HfSiSe (P4/nmm): theory against experiment

Lattice constant c
- calculated, r²SCAN: 8.332 Å
- calculated, PBE+D3(BJ): 8.294 Å
- calculated, PBEsol: 8.239 Å
- calculated, PBE: 9.151 Å
- lab: 8.32 Å

Volume
- calculated, PET-OMAD-S+D3(BJ) (machine-learned potential): 16.98 Å³/atom
- calculated, PBE+D3(BJ)-ATM+SOC: 17.7 Å³/atom
- calculated, PBE: 18.25 Å³/atom
- calculated, PBEsol: 17.57 Å³/atom
- calculated, LDA: 17.21 Å³/atom
- calculated, r²SCAN: 19.2 Å³/atom
- calculated, PET-MAD-S 1.6 (machine-learned potential): 18.45 Å³/atom
- calculated, vdW-DF-cx: 18.11 Å³/atom
- calculated, CHGNet 0.3.0+D3(BJ) (machine-learned potential): 19 Å³/atom
- calculated, r2SCAN+rVV10: 18.08 Å³/atom
- calculated, PET-MAD-S 1.6+D3(BJ) (machine-learned potential): 18.01 Å³/atom
- calculated, PET-OMAD-S (machine-learned potential): 17.61 Å³/atom
- calculated, PET-OMat-S (machine-learned potential): 18.42 Å³/atom
- calculated, r2SCAN+D4: 18.16 Å³/atom
- lab: 18.27 Å³/atom (diffraction)

Lattice constant a
- calculated, PBE+D3(BJ): 3.575 Å
- calculated, PBEsol: 3.578 Å
- calculated, r²SCAN: 3.605 Å
- calculated, PBE: 3.551 Å
- lab: 3.63 Å

Density
- calculated, PBE+D3(BJ): 8.968 g/cm³
- calculated, PBE: 8.138 g/cm³
- calculated, r²SCAN: 8.2 g/cm³
- calculated, r2SCAN+rVV10: 8.74 g/cm³
- calculated, PBEsol: 8.985 g/cm³
- calculated, r2SCAN+D4: 8.7 g/cm³
- calculated, rev-vdW-DF2: 8.77 g/cm³
- lab: 8.65 g/cm³ (tetragonal, X-ray density)